r²SCANh run on orthorhombic NdWN3 [Pna21] finished: electronic dielectric constant = 10.39, lowest optical phonon frequency at Γ = 81 cm^-1
r²SCANh run on 3C-SiC [F-43m] finished: volume per atom = 10 A^3/atom [expt.: volume = 10.35 Å³/atom (diffraction)]
DFT (PBEsol) run on hexagonal Mo2SiAs [P-6m2] finished: theoretical band-gap energy = 0.0 eV
DFT (r2SCAN) run on tetragonal GeAs [P4/m], no spin finished: E_form = 0.0 eV per atom
hybrid DFT (HSE06) run on rhombohedral BiP [R3m] finished: theoretical Eg^dir = 0.50 eV
hybrid DFT (HSE06) run on orthorhombic CuBS2 [Pna21] finished: theoretical band-gap energy = 3.3 eV [expt.: CuBS2 (I-42d): band gap = 3.61 eV (powder, UV-Vis diffuse reflectance)]
PBEsol, with the gap widened to HSE06's run on orthorhombic Ge3SiO8 [Immm], carriers: electrons finished: ion-clamped dielectric constant (Eg increased to the HSE06 value) = 3.7, static permittivity εs (HSE06-corrected band gap) = 13.5
r²SCAN+rVV10 run on TlBiPo2 [R-3m] finished: E_form = -0.2 eV per atom